* cubic boron monoarsenide (F-43m): HSEsol lattice constant a 4.747 Å; vs measured: a = 4.777 Å
* hexagonal lanthanum(III) oxide: revPBE lattice constant a 3.957 Å, lattice constant c 6.261 Å; vs measured: a = 3.937, c = 6.13 Å (hexagonal)
* alpha-dysprosium sesquisulfide: GGA-PBE lattice constant a 7.313 Å, lattice constant b 3.888 Å, lattice constant c 15.200 Å; vs measured: a = 10.624, b = 3.866, c = 10.444 Å (X-ray diffraction, on the paper's own axes)
* K2B4O7 (P-1): r²SCAN lattice constant a 6.500 Å, lattice constant b 9.599 Å, lattice constant c 10.398 Å, cell angle α 89.38 degrees, cell angle β 77.34 degrees, cell angle γ 78.80 degrees
* tetragonal NaAlGe (P4/nmm): HSE06 lattice constant a 4.163 Å, lattice constant c 7.371 Å; vs measured: a = 4.163, c = 7.415 Å (anti-PbFCl type, single crystal, single-crystal XRD)
* Cu2NiSn (Fm-3m): MS2 lattice constant a 5.991 Å; vs measured: a = 5.958 Å (Cu2MnAl type)
* CaC2-type potassium hyperoxide: LDA lattice constant a 3.733 Å, lattice constant c 6.398 Å; vs measured: a = 4.033, c = 6.699 Å (tetragonal CaC2 type, 298 K)
* TlSe-type thallium indium telluride: AM05 lattice constant a 8.497 Å, lattice constant c 7.167 Å; vs measured: a = 8.494 Å
* hydrophilite (calcium dichloride): vdW-DF-cx lattice constant a 6.160 Å, lattice constant b 6.458 Å, lattice constant c 4.127 Å; vs measured: a = 6.24, c = 4.2 Å (on the paper's own axes)
* Cs2SnP2Se6 (P21/c): HSE06+D3 lattice constant a 9.937 Å, lattice constant b 12.513 Å, lattice constant c 11.132 Å, cell angle β 94.64 degrees
* B2 LaMg (Pm-3m): optB86b-vdW lattice constant a 3.931 Å; vs measured: a = 3.965 Å (CsCl type, 298 K)
* monoclinic KCu4AsS4 (P2_1): revPBE (remark: it relaxed far from the starting structure) lattice constant a 6.683 Å, lattice constant b 6.567 Å, lattice constant c 10.325 Å, cell angle β 105.91 degrees
* monoclinic KInS2 (C2/c): PBE0 lattice constant a 11.104 Å, lattice constant b 11.102 Å, lattice constant c 15.133 Å, cell angle β 100.88 degrees
* rock-salt calcium monosulfide: revPBE lattice constant a 5.768 Å; vs measured: a = 5.695 Å (NaCl type, powder, 299 K, X-ray diffraction)
* orthorhombic KY(TeO3)2 (Pnma): optB86b-vdW lattice constant a 13.426 Å, lattice constant b 6.055 Å, lattice constant c 8.431 Å; vs measured: a = 13.563, b = 5.991, c = 8.56 Å (298 K, diffraction, on the paper's own axes)
* calcite-type magnesium carbonate: r²SCAN lattice constant a 4.641 Å, lattice constant c 14.977 Å; vs measured: a = 4.633, c = 15.016 Å (magnesite, synthetic)